Calculated properties

At the r2SCAN+rVV10 level, C16H28Cl2F6P2Pd (space group P-1, No. 2) shows a volume per atom of 9.8 Å³ per atom.

According to r2SCAN+U, MgFe4(PO4)4 (space group P-1, No. 2) has a volume per atom of 13.5 Å³ per atom.

At the r2SCAN+U level, infinite-layer SrFeO2 shows a volume per atom of 13.9 Å³ per atom. When it is measured, the volume is 13.84 Å³/atom (diffraction).

According to r²SCAN, TRHSe (space group C2/m, No. 12) has a volume per atom of 17.1 Å³ per atom. In the lab, Rb3HSe2O8 (C2) shows a volume of 16.71 Å³/atom (4 K, diffraction).

At the r²SCAN level, Nb2Rh3Ir3 (space group Pmmm, No. 47) shows a volume per atom of 14.6 Å³ per atom.

According to r2SCAN+U, NiSbO(PO4)2 (space group Pnma, No. 62) has a volume per atom of 12.9 Å³ per atom.

According to r2SCAN+rVV10, NaDyTe2 (space group R-3m, No. 166) has a volume per atom of 30.9 Å³ per atom.

At the r²SCAN level, PrCr4Al8 (space group I4/mmm, No. 139) shows a volume per atom of 16.7 Å³ per atom.

According to r²SCAN, Ag4Zn5Al2 (space group P2/m, No. 10) has a volume per atom of 16.4 Å³ per atom.

At the r²SCAN level, Zr4Co2Ga5 (space group P2/m) shows a volume per atom of 17.3 Å³ per atom.

At the r²SCAN level, RbNaTcF6 (space group P-31c, No. 163) shows a volume per atom of 18.4 Å³ per atom.

At the r2SCAN+rVV10 level, LiPb2BiO4 (space group Pmmn, No. 59) shows a volume per atom of 18.8 Å³ per atom.